Computed values

Crystal  Space group  Case  experiment  Theory  Remark  Result
Y₂GeS  I4̄2d  on the lattice of In2GeS  -  r2SCAN  -  lowest zone-center optical phonon frequency (negative if imaginary) -35.65 cm^-1
Cu₂SiO₃  Cmc2₁  -  -  PET-OMAD-S (machine-learned potential)  doubtful  volume per atom 12.9 A^3/atom
NaLiTe  F-43m  -  -  PBEsol  -  theoretical density 3.177 g/cm3; average nearest-neighbour interatomic distance 2.990 Å; avg. distance from Li to its 4 NNs 2.990 Å; avg. distance from Na to its 4 NNs 2.990 Å
Li₂MgGeSe₃S  P1  -  -  r2SCAN  -  length of lattice vector a 5.841 Å; lattice constant b 5.883 Å; unit cell dimension c 6.829 Å; theoretical density 3.355 g/cm3; average nearest-neighbour interatomic distance 2.366 Å
RbICl  Cm  -  -  HISS  -  calculated energy band gap 3.54 eV
M'-gadolinium tantalate  -  +1.5% shear strain between [010] and [100]  -  r2SCAN  -  calculated energy band gap 4.49 eV
ZrNb₂ReS₈  P3m1  +1.6% biaxial strain in the (0001) plane  -  HISS  -  calculated energy band gap 0.00 eV
TiVC₂  R3̄m  -  -  PBEsol  -  mean density of states in a window of roughly ±0.2 eV centred on EF 0.401 states/eV per atom; mean Fermi velocity ⟨vF⟩ 4.229 10⁵ m/s; isotropically averaged Drude plasma energy 4.761 eV; unscreened plasma energy in the basal plane 4.694 eV; ħω_p,c 4.892 eV; ⟨ρλ⟩ (orientational average) 10.41 10⁻¹⁶ Ω m²
LiAu₂SbS₄  I4̄  -  -  HSE06  -  volume per atom 22.9 A^3/atom
bismuth tetratitanate (Bi₂Ti₄O₁₁)  C2/m  -1% uniaxial strain along [010]  unstrained Bi2Ti4O11 (C2/c): density = 6.1 g/cm³ (single crystal, pycnometric)  HSE06  -  length of lattice vector a 14.77 Å; lattice constant b 3.723 Å; unit cell dimension c 10.20 Å; theoretical density 6.336 g/cm3; average nearest-neighbour interatomic distance 1.931 Å; minimum first-shell distance around Ti 1.782 Å
Pb₄CoCuAg₂N₂  I4/mmm  -  -  SevenNet-l3i5 (machine-learned potential)  -  lowest zone-center optical phonon frequency (negative if imaginary) -76.15 cm^-1
SrZrO3  Pnma  -1% biaxial strain in the (001) plane  unstrained SrZrO3 (Pnma): volume = 13.79 Å³/atom (diffraction)  r2SCAN  -  volume per atom 13.7 A^3/atom
Pb3HgTe4  R3m  -  -  MACE-MPA-0 (machine-learned potential)  -  volume per atom 44.8 A^3/atom
TaRuP  F4̄3m  -  -  PBEsol  -  elastic constant C44 90.47 GPa; Poisson's ratio (Hill) 0.357; polycrystalline P-wave velocity 5.471 km/s; polycrystalline transverse sound velocity 2.583 km/s; Debye characteristic temperature from elastic data 342.0 K
Cd₃ZnSeTe₃  R3m  -  -  PBEsol  -  Debye characteristic temperature from elastic data 176.9 K
Fr₂KYBr₆  Fm3̄m  -  -  HSE06+BSE  -  binding energy of the lowest zero-momentum exciton 1.309 eV; E_opt (first bright exciton) 4.433 eV; n(589 nm) with excitonic effects 1.901